Computed values

## rhombohedral WS2, +1.5% biaxial strain in the (0001) plane
HSE06+D3(BJ) results
calculated smallest direct gap: 2.109 eV
measured: unstrained WS2 (3R, R3m): smallest direct gap 2.06 eV (77 K, A exciton transition energy, exciton binding not added)

## KIrSe2 (R3m)
HSE results
calculated smallest direct gap: 2.097 eV

## CsHO (Cmc21), -3% biaxial strain in the (001) plane
HSE results
calculated smallest direct gap: 5.453 eV
energy relative to the unstrained cell: 2.887 meV/atom
mean in-plane stress, positive in tension: -0.785 GPa

## BaCaGe2O6 (Fm-3m)
r²SCAN results
calculated smallest direct gap: 0.687 eV

## MgLa2ZrO6 (R-3)
HSE results
calculated smallest direct gap: 6.156 eV

## Li3N (Pm-3m)
r²SCAN results
calculated smallest direct gap: 2.045 eV

## PtO2 (P63mc)
GW (G0W0 from r2SCAN) results
calculated smallest direct gap: 3.340 eV

## Ga5AlP3Sb3 (P3m1)
HISS results
calculated smallest direct gap: 0.304 eV

## Mg2Zn3S4Se (R3m)
optB88-vdW results
calculated smallest direct gap: 1.812 eV

## Ba2Cd2O2SeTe (P3m1), on the lattice of Ba2Zn2O2SeTe
SOGGA results
calculated smallest direct gap: 0.921 eV

## rutile SnO2 (P42/mnm), -3.6% biaxial strain in the (100) plane
r2SCAN0 results
calculated smallest direct gap: 4.895 eV
energy relative to the unstrained cell: 31.29 meV/atom
mean in-plane stress, positive in tension: -11.84 GPa
measured: unstrained SnO2 (rutile, P42/mnm): band gap 3.5 eV

## BiSb3STe5 (Pm)
r2SCAN+D3(BJ) results
calculated smallest direct gap: 0.363 eV

## Cs2GeF2Cl4 (I4/mmm)
DD-PBE0 results
calculated smallest direct gap: 6.736 eV

## Sn2PtS3Se3 (Cm), +1% biaxial strain in the (001) plane
rVV10 results
calculated smallest direct gap: 0.752 eV

## ScNbO4 (P21/c)
WC results
calculated smallest direct gap: 2.087 eV
measured: ScNbO4 (P2/c): optical gap 4.8 eV (from a fit with excitons, not a Tauc plot, at room temperature, by diffuse reflectance, on a powder)

## Ba2PbSnSe3S (Pm), +1% uniaxial strain along [001]
DD-r2SCANH results
calculated smallest direct gap: 2.129 eV